Relaxed structures from a DFT study of interstitial Pt in BeO (P63mc)

They can include metastable forms and reference structures, such as a clean host or a free molecule. Learned potentials proposed many of the starting structures, and made any amorphous part.

A periodic cell (Be52O52Pt), relaxed in HSE06 with forces of up to 0.22 eV/Å left:
105
Lattice="6.7271 6.991 0 -2.6908 9.3213 0 4.0363 2.3303 8.741" pbc="T T T"
Be 0.092 1.644 0.03
Be -1.22 8.54 0.039
Be 1.382 8.539 0.012
Be 4.061 8.536 0.011
Be 0.008 10.829 0.013
Be 2.711 10.844 0.009
Be 4.029 13.186 0.015
Be 2.506 6.233 0.135
Be 5.77 6.421 0.092
Be 1.279 13.016 0.133
O 3.614 5.182 0.171
O -0.039 6.193 1.649
O 5.437 6.229 1.625
O 5.384 10.86 1.643
O 1.367 3.893 1.65
O -1.325 8.536 1.704
O 4.032 8.528 1.653
O 1.34 8.551 1.655
O 6.761 8.552 1.699
O -0.018 10.832 1.69
O 2.714 10.824 1.659
O 4.022 13.166 1.656
O 2.549 6.297 1.782
O 1.365 13.018 1.776
Be 3.977 5.389 1.874
Be 2.678 3.07 2.227
Be 1.303 5.435 2.239
Be 0.029 7.734 2.172
Be 2.667 7.793 2.237
Be 5.36 7.759 2.166
Be -1.343 10.075 2.195
Be 1.359 10.078 2.185
Be 4.051 10.07 2.187
Be 6.742 10.129 2.164
Be 2.708 12.353 2.238
Be 5.367 12.408 2.188
Be 4.024 14.706 2.169
O 2.668 3.1 3.84
O 4.016 5.417 3.81
O 0.032 7.709 3.803
O 5.321 7.737 3.775
O 1.366 10.069 3.818
O 4.053 10.076 3.841
O 6.716 10.132 3.797
O 5.374 12.414 3.845
O 3.986 14.689 3.778
O 1.324 5.406 3.872
O 2.673 7.772 3.87
O 2.697 12.376 3.873
O 8.04 7.725 3.986
Be 6.547 8.631 4.229
Be 5.374 15.306 4.233
Be 4.043 3.899 4.348
Be 2.697 6.188 4.349
Be 5.326 6.17 4.316
Be 0.096 10.908 4.343
Be 1.346 3.87 4.389
Be 1.341 8.529 4.383
Be 3.999 8.53 4.38
Be 2.715 10.842 4.392
Be 5.376 10.878 4.385
Be 4.017 13.15 4.382
Be 6.732 13.162 4.398
Be 7.647 7.505 5.58
O 6.495 8.557 5.82
O 5.281 15.302 5.825
O 0.314 11.032 5.891
O 4.088 3.934 6.022
O 2.685 6.2 6.023
O 5.377 6.208 5.995
O 1.318 8.537 6.026
O 3.976 8.531 6.022
O 2.772 10.847 6.035
O 5.416 10.859 6.031
O 8.09 10.852 6.031
O 4.028 13.137 6.023
O 6.73 13.187 6.038
Be 5.292 7.752 6.541
Be 3.983 14.665 6.545
Be 2.763 3.175 6.557
Be 4.044 5.453 6.551
Be 2.654 7.745 6.555
Be 6.759 10.042 6.566
Be 1.444 10.083 6.569
Be 4.08 10.081 6.569
Be 2.702 12.399 6.56
Be 5.394 12.4 6.568
Be 8.072 12.416 6.56
Be 6.688 14.767 6.567
Pt 8.549 8.026 7.324
O 6.697 5.342 8.191
O 4.07 5.48 8.214
O 2.66 7.748 8.204
O 5.299 7.777 8.181
O 4.099 10.086 8.225
O 6.737 10.083 8.229
O 2.72 12.408 8.233
O 5.396 12.409 8.222
O 8.081 12.412 8.207
O 6.71 14.723 8.229
O 1.544 10.095 8.274
O 9.549 10.246 8.267
Be 5.413 6.239 8.736
Be 3.99 8.526 8.738
Be 9.42 13.198 8.735

A periodic cell (Be52O52Pt, charge -1, net moment 1 μB), relaxed in HSE06 with forces of up to 0.26 eV/Å left:
105
Lattice="6.7271 6.991 0 -2.6908 9.3213 0 4.0363 2.3303 8.741" pbc="T T T"
Be 0.008 1.552 0.006
Be -0.034 6.241 0.013
Be 4.04 8.545 0.009
Be 2.642 10.856 0.027
Be 5.357 10.883 0.011
Pt -1.494 8.477 1.196
O 1.315 3.901 1.636
O 4.013 3.908 1.635
O 2.654 6.19 1.64
O 5.229 6.212 1.648
O 1.479 8.458 1.588
O 4.064 8.547 1.648
O 5.331 10.898 1.649
O -0.009 11.045 1.572
O 0.015 6.159 1.668
O 6.693 8.638 1.661
O 2.614 10.818 1.667
O 3.909 13.091 1.656
Be 2.681 3.176 2.153
Be 1.331 5.41 2.191
Be 3.959 5.436 2.181
Be 2.753 7.742 2.158
Be 5.4 7.773 2.18
Be 1.107 9.962 2.245
Be 3.98 10.1 2.172
Be 6.675 10.156 2.184
Be 2.602 12.338 2.179
Be 5.341 12.453 2.177
Be 3.745 14.608 2.245
Be 1.383 1.04 2.358
Be 0.223 7.689 2.362
O -0.41 9.101 2.723
O 2.695 3.143 3.814
O 1.373 5.373 3.847
O 4.03 5.449 3.833
O 2.717 7.744 3.817
O 5.362 7.788 3.833
O 4.002 10.103 3.845
O 6.667 10.175 3.834
O 5.354 12.435 3.826
O 4.007 14.771 3.83
O 1.341 10.1 3.93
O 2.666 12.424 3.854
O 0.163 7.528 4.011
O 7.939 8.059 4.009
Be 5.497 15.62 4.122
Be 4.016 3.909 4.344
Be 4.018 8.529 4.338
Be 5.343 10.911 4.34
Be 4.044 13.232 4.348
Be 1.338 3.865 4.369
Be 2.681 6.199 4.371
Be 5.378 6.243 4.372
Be 1.374 8.474 4.402
Be 6.617 8.653 4.439
Be -0.045 10.946 4.4
Be 2.665 10.876 4.355
Be 6.75 13.077 4.444
O 4.004 3.921 5.978
O 2.67 6.212 6.027
O 5.365 6.23 6.014
O 1.348 8.496 6.008
O 4.011 8.515 5.977
O 9.377 8.596 6.006
O 5.381 10.892 5.977
O 8.064 10.87 6.026
O 4.055 13.24 5.971
O 5.399 15.565 5.978
O 6.65 8.58 6.072
O 2.677 10.884 6.092
O 6.714 13.143 6.077
Be 1.212 10.032 6.417
Be 4.119 10.04 6.447
Be 2.686 12.564 6.443
Be 8.031 7.778 6.519
Be 6.694 14.734 6.527
Be 4.06 14.807 6.503
Be 2.68 3.126 6.561
Be 4.019 5.458 6.556
Be 2.674 7.757 6.563
Be 5.349 7.769 6.573
Be 6.72 10.114 6.568
Be 5.362 12.422 6.565
Be 8.061 12.415 6.587
Be 2.649 10.868 7.871
O 4.116 10.054 8.03
O 2.688 12.546 8.025
O 7.899 16.998 7.982
O 4.011 5.453 8.2
O 6.714 5.479 8.152
O 2.665 7.775 8.207
O 5.345 7.77 8.207
O 8.032 7.777 8.182
O 6.745 10.102 8.192
O 9.422 10.105 8.203
O 5.344 12.414 8.199
O 8.057 12.424 8.226
O 6.685 14.726 8.195
Be 5.36 6.226 8.726
Be 6.703 8.541 8.725
Be 9.396 8.539 8.719
Be 5.387 10.855 8.72
Be 4.016 13.251 8.701
Be 5.36 15.547 8.712
Be 8.025 15.529 8.725

A periodic cell (Be52O52Pt, charge -2), relaxed in HSE06 with forces of up to 0.41 eV/Å left:
105
Lattice="6.7271 6.991 0 -2.6908 9.3213 0 4.0363 2.3303 8.741" pbc="T T T"
Be 0.006 6.19 -0.001
Be 2.715 6.224 0.01
Be -1.306 8.528 0.012
Be 1.389 8.533 0.004
Be 0.019 10.839 0.028
Be 1.351 13.19 0.024
Be 4.071 13.187 0.014
Be 5.333 10.648 0.127
O 4.82 9.308 0.793
O 2.791 10.834 1.619
O 1.431 3.937 1.657
O 5.325 6.116 1.661
O 2.696 6.179 1.668
O 0.068 6.252 1.666
O -1.263 8.45 1.657
O 1.373 8.516 1.661
Pt 6.648 8.512 1.653
O 0.174 10.819 1.672
O 1.365 13.148 1.668
O 4.042 13.24 1.666
O 5.505 11.133 1.78
Be 4.185 9.927 2.065
Be 2.709 3.038 2.186
Be 1.376 5.444 2.183
Be 4.014 5.355 2.189
Be 0.046 7.753 2.194
Be 1.489 10.058 2.188
Be 2.751 12.376 2.172
Be 5.406 12.558 2.23
Be 4.051 14.781 2.19
Be -1.099 9.979 2.311
Be 6.771 10.425 2.336
Be 2.546 7.656 2.362
Be 5.106 7.5 2.476
O 3.852 8.348 2.458
O 2.72 3.062 3.843
O 1.341 5.388 3.838
O 4.042 5.405 3.844
O -0.015 7.762 3.847
O 1.421 10.056 3.849
O 2.718 12.407 3.831
O 6.753 10.136 3.937
O 4.093 10.151 3.935
O 5.39 12.472 3.873
O 4.048 14.74 3.853
O 2.489 7.639 4.018
O 5.431 7.655 4.043
O 8.197 7.689 3.958
Be 3.978 8.521 4.133
Be 4.069 3.849 4.341
Be 6.786 8.504 4.338
Be 1.374 3.856 4.379
Be 2.673 6.155 4.412
Be 0.08 10.818 4.383
Be 2.754 10.842 4.379
Be 5.39 10.894 4.412
Be 4.054 13.198 4.372
Be 6.722 13.216 4.35
Be 5.393 15.493 4.422
Be 5.412 6.147 4.456
Be 1.299 8.519 4.459
O 6.689 13.238 5.942
O 4.078 3.856 5.98
O 2.724 6.18 6.001
O 6.766 8.537 6.042
O 2.708 10.842 6.027
O 8.098 10.859 5.985
O 4.057 13.192 6.012
O 6.768 17.805 5.996
O 5.416 6.168 6.061
O 1.327 8.536 6.088
O 4.036 8.52 6.066
O 5.409 10.879 6.061
O 5.377 15.505 6.066
Be 2.715 3.042 6.419
Be 8.049 12.479 6.402
Be 4.05 5.445 6.52
Be 5.384 7.768 6.54
Be 6.746 10.083 6.543
Be 2.75 12.38 6.5
Be 2.717 7.746 6.594
Be 8.087 7.747 6.563
Be 1.373 10.077 6.589
Be 4.061 10.052 6.554
Be 5.401 12.422 6.559
Be 4.047 14.726 6.598
Be 6.727 14.748 6.591
O 7.918 12.574 7.892
O 9.445 9.99 7.973
O 4.078 5.45 8.105
O 2.768 12.379 8.108
O 6.738 5.408 8.238
O 8.08 7.748 8.217
O 2.701 7.771 8.227
O 5.413 7.763 8.212
O 4.077 10.085 8.213
O 6.779 10.107 8.207
O 5.383 12.421 8.203
O 6.715 14.781 8.228
O 8.096 17.085 8.232
Be 4.057 3.838 8.336
Be 8.167 10.997 8.392
Be 5.384 6.203 8.739
Be 9.428 8.543 8.726
Be 6.736 13.208 8.696

A periodic cell (Be52O52Pt, charge -3, net moment 1 μB), relaxed in HSE06 with forces of up to 0.18 eV/Å left:
105
Lattice="6.7271 6.991 0 -2.6908 9.3213 0 4.0363 2.3303 8.741" pbc="T T T"
Be 1.33 3.854 0.015
Be 0.007 6.184 0.013
Be 2.714 6.221 0.004
Be 5.407 6.241 0.004
Be -1.311 8.546 0.014
Be 1.392 8.535 0.017
Be 0.009 10.84 0.025
Be 1.353 13.2 0.035
Be 4.07 13.193 0.017
Be 5.334 10.625 0.12
O 4.822 9.285 0.775
Pt 6.623 8.515 1.588
O 2.794 10.836 1.622
O 1.417 3.922 1.678
O 5.323 6.133 1.687
O 0.064 6.243 1.684
O 2.692 6.179 1.682
O -1.257 8.435 1.662
O 1.369 8.515 1.676
O 0.18 10.82 1.672
O 1.362 13.151 1.679
O 4.039 13.243 1.67
O 5.494 11.123 1.773
Be 4.227 9.9 2.066
Be 2.698 3.037 2.189
Be 1.374 5.431 2.191
Be 4.016 5.367 2.197
Be 0.045 7.746 2.205
Be 1.494 10.06 2.191
Be 2.75 12.374 2.173
Be 5.403 12.545 2.229
Be 4.045 14.794 2.194
Be -1.112 9.981 2.273
Be 2.551 7.657 2.368
Be 6.736 10.377 2.377
Be 5.129 7.549 2.531
O 3.843 8.359 2.468
O 2.716 3.061 3.848
O 1.347 5.401 3.849
Be 6.758 8.519 3.787
O 1.422 10.054 3.848
O 2.72 12.406 3.83
O 4.036 5.396 3.854
O -0.017 7.761 3.857
O 5.389 12.476 3.871
O 4.047 14.749 3.856
O 5.522 16.999 3.927
O 2.487 7.641 4.029
O 4.101 10.151 3.953
O 6.756 10.2 3.981
O 5.385 7.64 4.107
Be 3.98 8.52 4.158
Be 4.066 3.846 4.336
Be 1.372 3.868 4.399
Be 2.675 6.159 4.418
Be 0.064 10.812 4.38
Be 2.757 10.832 4.372
Be 5.391 10.894 4.442
Be 4.062 13.207 4.363
Be 6.72 13.216 4.355
Be 5.388 15.511 4.429
Be 5.409 6.148 4.477
Be 1.297 8.518 4.464
O 6.69 13.24 5.947
O 4.083 3.849 5.968
O 2.724 6.185 6.004
O 2.704 10.827 6.008
O 8.101 10.875 5.997
O 4.073 13.201 5.991
O 6.766 17.799 5.985
O 5.42 6.154 6.075
O 1.324 8.534 6.093
O 4.029 8.524 6.093
O 5.401 10.885 6.086
O 5.376 15.512 6.073
O 6.755 8.54 6.188
Be 2.706 3.035 6.399
Be 8.051 12.484 6.41
Be 4.052 5.448 6.516
Be 5.408 7.781 6.545
Be 2.776 12.367 6.45
Be 2.72 7.749 6.609
Be 8.058 7.769 6.575
Be 4.06 10.05 6.57
Be 1.365 10.079 6.587
Be 6.742 10.057 6.553
Be 5.404 12.424 6.569
Be 4.05 14.732 6.604
Be 6.721 14.755 6.597
O 9.433 9.983 7.934
O 7.925 12.594 7.897
O 2.835 12.348 8.018
O 4.071 5.447 8.084
O 6.742 5.41 8.244
O 5.398 7.749 8.25
O 2.697 7.778 8.237
O 4.081 10.079 8.228
O 6.781 10.126 8.241
O 5.393 12.428 8.211
O 6.713 14.785 8.235
O 8.1 17.087 8.23
Be 4.115 3.789 8.26
O 8.097 7.748 8.253
Be 8.173 10.986 8.375
Be 6.74 13.211 8.706

A periodic cell (Be52O52Pt, charge -4), relaxed in HSE06 with forces of up to 0.13 eV/Å left:
105
Lattice="6.7271 6.991 0 -2.6908 9.3213 0 4.0363 2.3303 8.741" pbc="T T T"
Be 1.342 3.844 0.009
Be 1.365 13.232 0.032
Be 4.087 13.242 0.014
Be 5.592 6.489 0.133
Be 5.341 10.604 0.134
Be -1.746 8.96 0.284
O 4.821 9.255 0.77
Pt 6.624 8.389 1.504
O 2.792 10.823 1.62
O 1.408 3.884 1.671
O 0.072 6.218 1.681
O 2.678 6.161 1.687
O -1.233 8.382 1.737
O 1.384 8.502 1.678
O 0.156 10.798 1.655
O 1.349 13.12 1.687
O 4.041 13.23 1.676
O 5.278 6.059 1.78
O 5.491 11.099 1.766
Be 4.245 9.88 2.067
Be 2.69 3.013 2.18
Be 3.981 5.329 2.215
Be 1.362 5.402 2.177
Be 0.071 7.716 2.199
Be 1.487 10.044 2.179
Be 2.751 12.364 2.167
Be 5.413 12.528 2.216
Be 4.038 14.769 2.232
Be -1.112 9.93 2.295
Be 2.558 7.642 2.371
Be 6.715 10.294 2.37
Be 5.121 7.495 2.529
O 3.858 8.34 2.474
Be 6.765 8.56 3.715
O 2.712 3.055 3.842
O 1.348 5.406 3.837
O 1.425 10.052 3.838
O 2.724 12.402 3.828
O 4.021 5.389 3.878
O -0.003 7.758 3.873
O 4.103 10.147 3.944
O 5.395 12.475 3.863
O 4.05 14.741 3.883
O 5.514 17.004 3.92
O 2.495 7.639 4.037
O 6.744 10.207 3.975
O 5.421 7.647 4.091
Be 4.001 8.517 4.186
Be 4.067 3.841 4.335
Be 1.354 3.882 4.369
Be 2.673 6.156 4.427
Be 0.064 10.802 4.373
Be 2.76 10.826 4.377
Be 5.391 10.899 4.44
Be 4.071 13.203 4.362
Be 6.725 13.217 4.355
Be 5.394 15.515 4.436
Be 5.415 6.152 4.482
Be 1.305 8.519 4.471
O 8.075 10.905 5.944
O 6.7 13.249 5.95
O 4.087 3.848 5.955
O 2.733 6.187 6.016
O 2.714 10.829 6.005
O 4.09 13.207 5.977
O 6.768 17.795 5.962
O 5.42 6.155 6.081
O 1.332 8.547 6.099
O 4.038 8.517 6.061
O 5.406 10.899 6.068
O 5.385 15.52 6.075
O 6.759 8.548 6.2
Be 2.666 3.044 6.312
Be 2.798 12.364 6.436
Be 8.056 12.49 6.412
Be 4.058 5.437 6.531
Be 2.728 7.763 6.614
Be 5.416 7.788 6.56
Be 8.066 7.785 6.625
Be 4.075 10.047 6.615
Be 1.373 10.103 6.614
Be 6.737 10.066 6.552
Be 5.414 12.425 6.565
Be 4.062 14.737 6.602
Be 6.73 14.769 6.604
O 9.327 10.034 7.807
O 7.94 12.602 7.905
O 2.87 12.41 7.976
O 4.077 5.402 8.113
Be 4.038 3.716 8.183
O 6.757 5.408 8.238
O 5.401 7.715 8.246
O 2.704 7.796 8.231
O 4.197 10.024 8.19
O 6.79 10.133 8.237
O 5.416 12.434 8.201
O 6.726 14.797 8.239
O 8.087 17.121 8.232
O 8.076 7.748 8.264
Be 8.154 10.994 8.353
Be 4.058 8.547 8.734
Be 6.766 8.54 8.732
Be 5.417 10.838 8.738
Be 4.081 13.168 8.73
Be 6.749 13.224 8.703

A periodic cell (Be52O52Pt, charge +4), relaxed in DD-RSH-CAM with forces of up to 0.19 eV/Å left:
105
Lattice="6.7271 6.991 0 -2.6908 9.3213 0 4.0363 2.3303 8.741" pbc="T T T"
Be 1.363 3.9 0.018
Be 0.006 6.214 0.01
Be 2.68 6.231 0.017
Be 1.368 8.557 0.021
Be 2.701 10.873 0.02
Be 5.384 10.882 0.012
Be 1.346 13.193 0.016
Be 4 8.588 0.056
Be 0.051 10.895 0.075
Be 4.047 13.153 0.054
Pt 6.736 6.994 0.671
O 0.001 6.236 1.649
O 1.35 3.877 1.663
O 4.049 3.895 1.694
O 2.711 6.218 1.655
O 1.341 8.549 1.667
O 4.059 8.546 1.688
O 0.001 10.871 1.729
O 2.7 10.885 1.705
O 5.403 10.872 1.654
O 4.033 13.215 1.71
O 5.451 6.253 1.916
O 6.736 8.456 1.933
O -1.42 8.593 1.932
Be 2.692 12.428 2.117
Be 2.685 3.12 2.198
Be 1.351 5.449 2.183
Be 4.008 5.446 2.198
Be 0.047 7.741 2.21
Be 2.689 7.767 2.198
Be 1.357 10.086 2.202
Be 4.066 10.106 2.198
Be 6.738 10.149 2.203
Be 5.417 12.423 2.199
Be 5.28 7.827 2.441
Be 4.035 14.649 2.44
Be -1.245 10.154 2.46
O 1.352 5.446 3.831
O 2.69 7.776 3.84
O 6.739 10.105 3.843
O 5.41 12.425 3.841
O 2.702 3.114 3.896
O 4.037 5.453 3.862
O 0.007 7.761 3.854
O 1.352 10.099 3.9
O 4.055 10.093 3.857
O 5.361 7.786 3.98
O 8.11 7.787 4.015
O 4.05 14.732 3.979
O 2.692 12.421 4.073
Be 3.998 3.945 4.272
Be 2.724 10.807 4.253
Be 1.317 3.921 4.354
Be 2.669 6.237 4.362
Be 5.391 6.224 4.436
Be 1.345 8.5 4.361
Be 4.011 8.534 4.422
Be 6.712 8.583 4.436
Be 0.018 10.888 4.38
Be 5.415 10.883 4.369
Be 4.161 13.219 4.415
Be 6.75 13.201 4.388
Be 5.414 15.509 4.442
Be 2.741 12.445 5.842
O 2.668 6.254 6.013
O 1.336 8.527 6.021
O 4.029 8.52 6.043
O 5.431 10.881 6.013
O 8.069 10.901 6.012
O 4.08 13.191 6.037
O 6.733 13.205 6.049
O 4.046 3.925 6.118
O 5.409 6.234 6.053
O 9.416 8.547 6.139
O 6.698 8.571 6.056
O 2.727 10.855 6.123
O 5.378 15.492 6.063
Be 2.639 3.171 6.347
Be 1.364 10.023 6.344
Be 4.027 5.665 6.497
Be 7.883 7.656 6.504
Be 4.235 9.998 6.493
Be 2.675 7.777 6.583
Be 5.379 7.774 6.595
Be 6.748 10.12 6.586
Be 5.415 12.423 6.591
Be 8.065 12.457 6.573
Be 4.038 14.726 6.6
Be 6.725 14.73 6.59
Be 4.147 4.031 7.754
Be 9.293 8.474 7.796
Be 2.873 10.896 7.756
O 4.048 5.502 8.126
O 8.024 7.733 8.141
O 4.107 10.09 8.125
O 9.451 10.098 8.123
O 8.085 17.113 8.128
O 6.73 5.414 8.247
O 2.681 7.789 8.23
O 5.387 7.776 8.23
O 6.761 10.114 8.231
O 2.689 12.426 8.221
O 5.385 12.435 8.247
O 8.085 12.429 8.232
O 6.741 14.769 8.25

A periodic cell (Be52O52Pt, charge +3, net moment 1 μB), relaxed in DD-RSH-CAM with forces of up to 0.13 eV/Å left:
105
Lattice="6.7271 6.991 0 -2.6908 9.3213 0 4.0363 2.3303 8.741" pbc="T T T"
Be 1.363 3.896 0.017
Be 0.009 6.204 0.026
Be 2.681 6.235 0.013
Be 1.36 8.557 0.032
Be 3.992 8.589 0.015
Be 2.695 10.883 0.028
Be 5.369 10.889 0.015
Be 1.356 13.205 0.021
Be 0.055 10.905 0.062
Be 4.039 13.155 0.058
Pt 6.74 6.991 0.648
O 1.354 3.869 1.658
O 4.053 3.897 1.676
O 0.02 6.218 1.657
O 2.725 6.215 1.65
O 1.363 8.543 1.673
O 4.072 8.541 1.668
O 0.007 10.865 1.708
O 2.703 10.879 1.688
O 5.403 10.867 1.652
O 4.052 13.216 1.694
O 5.471 6.243 1.936
O 6.758 8.459 1.932
O -1.307 8.533 2.035
Be 2.698 3.117 2.193
Be 1.362 5.442 2.18
Be 4.035 5.439 2.2
Be 0.054 7.738 2.245
Be 2.707 7.765 2.191
Be 1.368 10.085 2.199
Be 4.061 10.102 2.19
Be 6.742 10.117 2.195
Be 2.704 12.432 2.195
Be 5.418 12.423 2.201
Be 5.309 7.821 2.42
Be -1.232 10.102 2.446
Be 4.097 14.661 2.438
O 1.359 5.446 3.822
O 2.709 7.772 3.836
O 6.734 10.105 3.834
O 5.402 12.426 3.847
O 2.711 3.113 3.888
O 4.045 5.443 3.867
O 0.046 7.742 3.899
O 1.362 10.103 3.901
O 4.049 10.1 3.858
O 2.699 12.425 3.897
O 5.364 7.788 3.97
O 8.117 7.789 4.016
O 4.049 14.718 3.993
Be 1.318 3.92 4.329
Be 4.047 3.917 4.295
Be 2.724 10.863 4.272
Be 2.682 6.229 4.354
Be 5.399 6.219 4.424
Be 1.366 8.501 4.368
Be 4.019 8.542 4.414
Be 6.719 8.579 4.42
Be 0.024 10.889 4.375
Be 5.41 10.886 4.359
Be 4.089 13.183 4.413
Be 6.749 13.196 4.391
Be 5.422 15.496 4.427
O 2.67 6.254 6.008
O 1.346 8.525 6.021
O 4.029 8.528 6.043
O 6.7 8.575 6.049
O 5.415 10.885 6.011
O 8.03 10.925 5.961
O 4.07 13.191 6.044
O 4.043 3.932 6.103
O 5.409 6.239 6.053
O 9.41 8.551 6.119
O 2.722 10.862 6.133
O 6.728 13.207 6.051
O 5.383 15.498 6.06
Be 2.593 3.194 6.335
Be 1.348 10.022 6.357
Be 2.753 12.471 6.353
Be 4.032 5.644 6.488
Be 7.906 7.672 6.489
Be 4.214 10.011 6.495
Be 2.679 7.777 6.584
Be 5.381 7.779 6.59
Be 6.734 10.126 6.57
Be 5.416 12.425 6.588
Be 8.057 12.463 6.563
Be 4.046 14.742 6.589
Be 6.726 14.735 6.588
Be 3.987 4.035 7.804
Be 9.274 8.537 7.8
Be 2.825 10.805 7.812
O 9.317 10.176 7.975
O 4.03 5.51 8.133
O 8.024 7.75 8.136
O 4.101 10.075 8.142
O 2.687 12.446 8.097
O 8.065 17.09 8.095
O 6.733 5.424 8.24
O 2.681 7.787 8.232
O 5.386 7.772 8.228
O 6.731 10.12 8.22
O 5.377 12.435 8.242
O 8.067 12.447 8.221
O 6.738 14.771 8.242

A periodic cell (Be52O52Pt, charge +2), relaxed in DD-RSH-CAM with forces of up to 0.48 eV/Å left:
105
Lattice="6.7271 6.991 0 -2.6908 9.3213 0 4.0363 2.3303 8.741" pbc="T T T"
Be 1.292 3.853 0.02
Be 0.044 6.214 0.025
Be 2.618 6.204 0.007
Be 1.355 8.526 0.006
Be 4.069 8.451 0.027
Be -0.021 10.842 0.012
Be 5.387 10.84 0.033
Be 4.158 13.171 0.124
Be 2.746 10.739 0.154
Be 1.19 13.127 0.217
O 2.708 6.17 1.617
O 5.377 6.161 1.601
O -1.333 8.532 1.64
O 1.356 8.517 1.647
O 4.059 8.497 1.65
O 6.718 8.524 1.621
O 0.008 10.865 1.641
O 1.326 3.865 1.66
O 4.002 3.857 1.743
O 0.023 6.201 1.664
O 5.38 10.855 1.66
O 4.103 13.202 1.727
O 2.709 10.78 1.754
Be 2.716 7.743 2.142
Be -1.345 10.103 2.135
Be 2.654 3.075 2.227
Be 1.348 5.405 2.163
Be 4.052 5.415 2.19
Be 5.396 7.725 2.158
Be 0.011 7.762 2.151
Be 4.058 10.049 2.225
Be 1.342 10.082 2.184
Be 6.715 10.075 2.181
Be 2.722 12.386 2.197
Be 5.396 12.4 2.199
Be 4.037 14.738 2.166
O 2.672 3.105 3.849
O 1.335 5.442 3.831
O 4.024 5.426 3.83
O 2.721 7.742 3.781
O 5.394 7.749 3.814
O 0.024 7.775 3.848
O 8.07 7.807 3.751
O 1.347 10.125 3.809
O 6.718 10.106 3.83
O 2.69 12.42 3.844
O 5.375 12.418 3.843
O 3.988 14.741 3.768
O 4.056 10.079 3.862
Be 2.714 6.192 4.247
Be 1.423 8.625 4.217
Be 6.678 13.19 4.207
Be 5.306 15.575 4.202
Be 5.363 6.211 4.342
Be 6.718 8.558 4.316
Be -0.005 10.874 4.325
Be 4.014 13.212 4.342
Be 1.334 3.866 4.363
Be 4.029 3.864 4.361
Be 4.076 8.538 4.352
Be 2.709 10.883 4.364
Be 5.384 10.87 4.378
O 4.986 15.736 5.71
Be 1.25 7.14 5.816
O 1.641 8.586 5.871
O 4.007 3.884 6.021
O 5.252 6.217 6.014
O 2.544 6.281 6.017
O 4.136 8.581 6.017
O 6.694 8.62 5.994
O 8.067 10.85 6.027
O 2.711 10.893 6.018
O 5.395 10.928 6.035
O 4.014 13.228 6.013
O 6.757 13.253 6.041
O 6.734 17.834 5.975
Be 8.002 7.855 6.369
Be 2.698 3.058 6.542
Be 6.567 5.448 6.489
Be 5.408 7.776 6.544
Be 1.395 10.095 6.527
Be 4.015 5.399 6.577
Be 2.911 7.899 6.644
Be 4.07 10.137 6.554
Be 6.703 10.109 6.559
Be 2.678 12.423 6.552
Be 5.32 12.434 6.594
Be 8.082 12.253 6.682
Pt 6.211 15.055 7.007
O 8.194 7.499 8.078
O 3.998 5.404 8.195
O 5.4 7.739 8.202
O 2.77 7.753 8.223
O 6.746 10.042 8.21
O 9.419 10.004 8.183
O 4.067 10.084 8.206
O 8.096 12.331 8.245
O 2.687 12.4 8.197
O 5.404 12.415 8.227
O 8.128 17.019 8.189
O 6.639 5.405 8.254
Be 4.026 3.836 8.73
Be 9.483 8.451 8.705
Be 2.717 10.854 8.731
O 6.936 14.594 8.675

A periodic cell (Be52O52Pt, charge +1, net moment 1 μB), relaxed in DD-RSH-CAM with forces of up to 0.21 eV/Å left:
105
Lattice="6.7271 6.991 0 -2.6908 9.3213 0 4.0363 2.3303 8.741" pbc="T T T"
Be -1.34 8.543 0.009
Be 1.309 8.551 0.021
Be 0.037 10.864 0.01
Be 2.684 10.9 0.013
Be 5.387 10.879 0.018
Be 1.335 13.166 0.023
Be 4.048 13.172 0.028
Be 4.947 7.519 1.154
O 0.357 1.747 1.5
O 5.306 6.05 1.515
O 3.857 8.567 1.506
O 2.696 6.231 1.646
O 4.043 3.849 1.666
O 1.417 3.968 1.652
O 0 6.22 1.662
O 1.303 8.547 1.665
O -1.365 8.565 1.661
O 0.109 10.873 1.663
O 2.729 10.879 1.667
O 5.412 10.859 1.668
O 4.048 13.2 1.674
Be -1.192 10.116 2.148
Be 6.838 10.213 2.136
Be 2.723 3.105 2.194
Be 3.99 5.367 2.204
Be 1.358 5.479 2.192
Be -0.025 7.764 2.195
Be 2.606 7.767 2.199
Be 1.399 10.095 2.205
Be 4.05 10.098 2.198
Be 2.707 12.42 2.209
Be 5.392 12.43 2.2
Be 4.029 14.745 2.2
Pt 5.904 8.065 2.902
O 3.999 5.359 3.846
O -0.037 7.766 3.843
O 2.607 7.779 3.837
O 5.384 12.42 3.845
O 2.71 3.096 3.865
O 1.36 5.471 3.851
O 8.194 7.789 3.894
O 1.388 10.095 3.86
O 4.059 10.064 3.856
O 6.822 10.181 3.887
O 2.705 12.415 3.86
O 4.005 14.767 3.856
Be 4.04 3.85 4.39
Be 1.418 3.967 4.395
Be 2.7 6.236 4.383
Be 1.3 8.534 4.383
Be 0.106 10.88 4.402
Be 2.723 10.87 4.386
Be 5.39 10.878 4.397
Be 4.047 13.194 4.384
Be 6.721 13.21 4.377
Be 5.37 15.522 4.402
Be 5.295 6.061 4.538
O 5.006 7.55 4.463
Be 3.861 8.543 4.54
Be 7.127 8.768 4.569
O 2.701 6.229 6.032
O 1.313 8.536 6.033
O 2.691 10.882 6.027
O 5.378 10.87 6.034
O 4.054 13.18 6.029
O 6.725 13.206 6.023
O 5.366 15.519 6.039
O 4.018 3.854 6.067
O 9.434 8.546 6.07
O 6.782 8.573 6.055
O 8.096 10.888 6.065
O 5.387 6.076 6.155
O 3.919 8.61 6.163
Be 5.332 7.739 6.418
Be 2.691 3.096 6.544
Be 1.375 10.075 6.548
Be 8.079 12.47 6.54
Be 4.018 5.417 6.602
Be 8.074 7.726 6.576
Be 2.65 7.772 6.619
Be 4.014 10.122 6.612
Be 6.704 10.118 6.572
Be 2.708 12.416 6.554
Be 5.391 12.421 6.561
Be 4.044 14.708 6.609
Be 6.714 14.754 6.566
O 6.739 5.41 8.246
O 4.021 5.452 8.212
O 8.045 7.72 8.185
O 5.376 7.772 8.184
O 4.026 10.115 8.247
O 6.679 10.098 8.179
O 2.722 12.412 8.185
O 5.401 12.424 8.216
O 8.061 12.475 8.181
O 6.723 14.761 8.225
O 8.105 17.047 8.188
O 2.677 7.751 8.252
O 9.388 10.071 8.373
Be 9.431 8.326 8.629
Be 7.892 10.997 8.625
Be 4.16 3.944 8.701
Be 5.401 6.244 8.72
Be 4.039 8.541 8.737
Be 6.687 8.527 8.716
